compound  symmetry  case  method  remark  volume [Å³ per atom]  experimental value
Hf2S  P63/mmc  -0.75% biaxial strain in the (0001) plane  MS-B86bl  -  19.0  -
InBN2  P-4m2, #115  -  GGA-PBEsol  -  9.9  -
Ba2ScO3F  P4/nmm, #129  -  HSE  -  16.7  -
CuTlO2  R-3m, #166  -  rev-vdW-DF2  -  15.7  -
vacancy-ordered double perovskite Cs2TeBr6  -  -  r²SCAN  -  37.6  volume 35.85 Å³/atom (diffraction)
HP1-SiS2  P21/c  -  rVV10  -  23.1  SiS2 (I-42d): volume 21.34 Å³/atom (diffraction)
Pb5SSe2Te2  R-3m, #166  -  PET-OMat-S (machine-learned potential)  -  31.5  -
ScWF6  Fm-3m, #225  -  GGA-PBEsol  -  16.4  -
TiNb2Mo3  Cmm2, #35  (100) biaxial strain, ε = +1.2%  r²SCAN  -  16.8  -
HgS  P42/mnm, #136  -  Stillinger-Weber (force field)  -  27.1  HgS (F-43m): volume 25.05 Å³/atom (diffraction)
Hf2TiSnC4  P3m1, #156  -  r²SCAN  -  15.1  -
Fe  Fm-3m, #225  pressurized to 2.5 GPa  vdW-DF2  doubtful  10.8  Fe (Fm-3m) at ambient pressure: volume 11.58 Å³/atom (diffraction)
WCo2  Immm, #71  -  GGA-PBEsol  -  11.8  -
In2Ga2PAs3  R3m, #160  -  GGA-PBEsol  -  24.7  -
AlSc4InN6  P3m1, #156  -  r²SCAN  -  11.1  -
Hf2TiN2  C2/m, #12  -  SevenNet-0 (machine-learned potential)  -  13.0  -
BeZn2S3  Imm2, #44  -  PET-OMAD-S (machine-learned potential)  -  17.4  -
beta-WP2  -  -  r²SCAN+SOC  -  14.8  volume 14.64 Å³/atom (diffraction)
NbTiSi2  Pmn21, #31  -  r²SCAN  -  15.0  -
Na3LiCl3Br  P4/mmm, #123  -  r²SCAN  -  22.0  -
RbAuClF2  C2/m, #12  -  PET-MAD-S 1.6 (machine-learned potential)  doubtful: it relaxed to a cell whose proportions differ from the given one's by over 8%  23.9  -
Ti3Te2  I4/mmm, #139  -  optPBE-vdW  -  22.7  -
VMo2B2  P4/mbm  -  LDA  -  10.5  -
MgCu2HfTe4  I-42m, #121  -  PET-MAD-S 1.6 (machine-learned potential)  -  29.8  -
MgZnSi  P-62m  -  GGA-PBEsol  -  16.4  -
Mg2Zn2SeTe3  Cm, #8  -  MACE-MPA-0 (machine-learned potential)  -  30.4  -
B1 InSe  -  uniaxial strain ε = +3% along [001]  r²SCAN  -  25.4  -
BeZnS2  P-4m2  at 1.5 GPa  GGA-PBEsol  -  16.3  -
inverse Heusler Ti2CoAl  -  -  GGA-PBEsol  -  13.9  -
Pb3CdTe2S2  Pmmm, #47  -  r²SCAN+rVV10+SOC  -  28.8  -
YIr  P63/mmc, #194  -  HSE03  doubtful: it relaxed to a cell whose proportions differ from the given one's by over 8%  22.4  YIr (Pm-3m): volume 19.65 Å³/atom (diffraction)
V5Mo3  Pmm2, #25  -  r²SCAN+SOC  -  14.1  -